DFT results

When SrTiO3 (Pm-3m) is measured, the smallest direct gap is 3.75 eV (cubic perovskite, Γ-Γ). According to HSEsol, tausonite (strontium titanate) has a calculated least direct gap of 3.72 eV.
According to revPBE+D3, Bi4GeTe7 [P-3m1] has a volume of 32 Å³ per atom.
At the r2SCAN+rVV10, harmonic level, cadmium chloride (CdCl2) [R-3m, no. 166] shows a highest phonon at Γ with LO-TO splitting of 238 cm⁻¹.
When Ni (Fm-3m) is measured, a = 3.524 Å (fcc, 298 K). At the optB88-vdW level, nickel (Ni) shows a lattice constant a of 3.512 Å.
At the LC-ωPBE level, ZnCr2O4 [Fd-3m] (on the r2SCAN+U structure) shows a calculated band gap of 10.2 eV.
Experiment gives BaMgF4 (Cmc21) a bulk modulus of 60.65 GPa (orthorhombic, 293 K, adiabatic, Hill average of single-crystal constants, ultrasonic pulse). According to HSEsol, BaMgF4 [Cmc21] has a bulk modulus of 64 GPa.
In experiments on AgIO3 (Pca21), the band gap is 3.4 eV (approximate value). At the LC-ωPBE level, silver iodate (AgIO3) [Pca2_1, no. 29] (at the r2SCAN+rVV10 geometry) shows a calculated band gap of 9.2 eV.
According to DFT (r2SCAN), rhombohedral potassium iodate (geometry optimized at the r²SCAN-D4 level) has an electronic permittivity of 3.51.
At the PBE+D3 level, spinel zinc cobaltite (remark: the highest of several) shows a LO phonon at Γ of 644 cm⁻¹.
As measured, WC (P-6m2) has a volume of 10.32 Å³/atom (diffraction). At the rev-vdW-DF2 level, hexagonal tungsten carbide [P-6m2, no. 187] shows a volume of 10 Å³ per atom.
According to AM05, BrCsI2Pb [Pnma, no. 62] has a lattice constant a of 9.002 Å, a lattice constant b of 11.707 Å and a lattice constant c of 8.694 Å.
Measurements on As4S3 (Pnma) find a volume of 26.28 Å³/atom (diffraction). According to r2SCAN+D3, dimorphite (tetraarsenic trisulfide) [Pnma, no. 62] has a volume of 26 Å³ per atom.
At the r2SCAN0 level, BaV6O11 [P63/mmc] shows a spin moment of V of 1.55 μB.
According to PBE0, As2Br3Cd4 [Pa-3, no. 205] has a calculated band gap of 2.5 eV.
At the optB86b-vdW level, BaFeSi4O10 [P4/ncc] (remark: in its own antiferromagnetic order) shows a magnetic moment of 0.0 μB per atom.
At the B3LYP level, yttrium orthovanadate (YVO4) [I4_1/amd, no. 141] (remark: the highest polar mode's) shows a TO phonon at Γ of 808 cm⁻¹.